SevenNet-l3i5 (machine-learned potential) run on NaSrBO3 (space group C2/m) finished: G_Hill = 31.93 GPa, polycrystalline Young's modulus (Hill) = 83.48 GPa, largest normal-mode wavenumber at the simulation cell's Brillouin-zone center = 1213 1/cm, Poisson's ratio (Voigt–Reuss–Hill average) = 0.307, longitudinal wave speed cL in a polycrystal = 5.565 km s⁻¹, aggregate shear-wave velocity VS = 2.935 km s⁻¹
N12 run on In3Cu2 (space group P-3m1), Sn substituting for In (11-fold site), substitution level 1/18 (remark: doubtful: it includes the strain energy of another functional's geometry) finished: substitution energy E_sub = -0.09 eV
MACE-MPA-0 (machine-learned potential) run on Ir2HfSc (space group Immm) (remark: doubtful: it relaxed to a cell whose proportions differ from the given one's by over 8%) finished: V/N = 17.3 Å^3/atom
r2SCAN run on 3R-cuprous aluminate, Ti substituting for Cu, substitution level 1/13 finished: total magnetic moment per cell = 3 Bohr magnetons, highest spin magnetic moment among all atomic sites = 1.218 Bohr magnetons
PBEsol run on CuGaBr4 (space group I-4), Cl substituting for Br, 1 in 20 finished: substitution energy E_sub = -0.24 eV
LC-ωPBE run on Zn4STeSe2 (space group Pm) (remark: doubtful: it includes the strain energy of another functional's geometry) finished: Zn4STe3–Zn4SSe3 mixing energy (R3m endmembers as reference) = 13.11 meV per atom
PBEsol run on Ni12Co3Fe (space group Amm2) finished: magnetic moment = 0.97 Bohr magnetons per atom
HSE06 run on LaZnHfAs3 (space group P21/m), neutral As vacancy (next to 2 Hf, 3 La and 1 Zn), 24-atom cell, from the pure elements (remark: doubtful: it includes the strain energy of another functional's geometry) finished: formation enthalpy = 2.52 eV
HSE12 run on In2AlAs2Sb (space group Cm) finished: calculated Eg = 1.05 eV
PBEsol+DMFT run on Ni2Fe3 (space group Pmna), (100) facet, t_film = 4.0 Å finished: calculated Eg = 0.00 eV
PET-MAD-S 1.6 (machine-learned potential) run on kesterite copper zinc germanium selenide finished: V/N = 21.8 Å^3/atom [expt.: Cu2ZnGeSe4 (I-42m): volume 21.73 Å³/atom (diffraction)]
PBEsol run on Ga4ZnMn5 (space group P4/mmm) finished: V/N = 12.7 Å^3/atom
r2SCAN run on PdBaO3 (space group C2/m), (100) facet, t_film = 14.6 Å finished: E_vac − E_VBM = 4.00 eV
r2SCAN run on ZrZn2Ge2 (space group Cmcm), (110) facet, t_film = 11.2 Å finished: calculated Eg = 0.00 eV
AK13 run on AlIn6ScN8 (space group C2/m), neutral In vacancy (site 2 of 3), 32-atom supercell finished: total magnetic moment per cell = 3.001 Bohr magnetons, highest spin magnetic moment among all atomic sites = 0.373 Bohr magnetons
EV93 run on tetragonal tungsten(VI) oxide (space group P4/ncc), Cd substituting for W, substitution level 1/8 finished: total magnetic moment per cell = 0.007 Bohr magnetons, highest spin magnetic moment among all atomic sites = 0.001 Bohr magnetons
PBEsol run on Pb2CdSeTe2 (space group P3m1), (11-20) surface, 8.7 Å film finished: surface energy per unit area = 0.27 J/m^2
r2SCAN run on ZnAgPd3 (space group C2/m) finished: V/N = 15.0 Å^3/atom
sX-LDA run on Al2Si2P3Br3 (space group P31m) finished: calculated Eg^dir = 2.688 eV, directional harmonic mean hole mass ⟨1/mh*⟩⁻¹ = 1.303 m_e
PBEsol run on Zn3Zr (space group Pm-3m), W substituting for Zr, substitution level 1/8 finished: electronic density of states near the Fermi level (within about 0.4 eV) = 0.574 states/eV per atom
LDA run on NbRh2Al (space group P4/mmm), neutral Rh-on-Al antisite, 32-atom cell finished: electronic density of states near the Fermi level (within about 0.4 eV) = 0.679 states/eV per atom
MACE-MPA-0 (machine-learned potential) run on Pd7Mn3 (space group C2/m) (remark: not the ground state; without LO-TO splitting) finished: top zone-centre optical mode = 199 1/cm
r2SCAN run on Y2La3, film with its surfaces parallel to the (10-11) planes, around 9 Å thick, {733} surface in the parent cubic setting, substitutional Lu on the outermost Y sites finished: electronic density of states near the Fermi level (within about 0.2 eV) = 1.493 states/eV per atom
HSE06 run on GaZnMn4C2 (space group P-6m2) finished: electronic density of states near the Fermi level (within about 0.2 eV) = 0.207 states/eV per atom, spin polarization P close to the Fermi level = -1.70 %, highest spin magnetic moment among all atomic sites = 2.801 Bohr magnetons